Simulation summary

Sn₂SSe [Pmc2₁] / HSE06 / computed energy gap 0.98 eV
SiO2 [C2/c] / HSE06@PBE / computed energy gap 7.40 eV; vs lab value: SiO2 (amorphous, fused silica): band gap 9.0 eV (298 K)
Sr₃V₂O₈ [R3̄m], uniaxial strain ε = +1.2% along [0001] / LDA / computed energy gap 3.58 eV; vs lab value: unstrained Sr3V2O8 (rhombohedral, R-3m): optical gap 3.85 eV (fundamental absorption boundary, optical absorption)
Mg₆ZnO₇ [R3̄m], biaxially strained by +0.5% in the (112̄0) plane / revPBE+D3(BJ) / computed energy gap 3.25 eV
NaCl-type LiI, at 4 GPa / GW (G₀W₀@LDA) / computed energy gap 6.02 eV; vs lab value: LiI (NaCl structure, Fm-3m) at ambient pressure: band gap 6.1 eV
Ag5PS4Cl2 [Amm2], +1.12% shear strain between [001] and [100] / PBE0@PBE / computed energy gap 3.34 eV; vs lab value: unstrained Ag5PS4Cl2 (Amm2): band gap 2.71 eV (powder, UV-vis-NIR diffuse reflectance)
LiCuS2 [Pnnm], -4.5% biaxial strain in the (010) plane / HSE06 / computed energy gap 0.95 eV
MgZnSn₂O₆ [R3] / HSE06@PBE / computed energy gap 3.21 eV